Formula, Symmetry, Case, Method, Calculated band-gap energy [eV], observed
Na3V6N11, No. 100, under an applied pressure of 2.5 GPa, DFT-LDA, 0.8, -
sodium germanate, No. 36, under an applied pressure of 20 GPa, HSE06@PBE, 4.8, -
FeNiZnPb, P4mm, -, DFT (PBEsol), 0.0, -
cubic cesium germanium triiodide, No. 221, -, HSE06@PBE, 0.8, CsGeI3 (R3m): band gap 1.6 eV
beta-gallium(II) sulfide, No. 194, "(0001) biaxial strain, ε = +4.5%", GW (G0W0@PBE), 1.6, unstrained GaS (P63/mmc): band gap 2.5 eV
Ru3RhN, Pm-3m, -, HSEsol, 0.0, -
AlB6N4P3, No. 8, -, AM05, 0.0, -
lithium barium fluoride, No. 221, [110]–[001] shear strain: +4.5%, HSE06@PBE, 8.8, unstrained LiBaF3 (Pm-3m): band gap 9.8 eV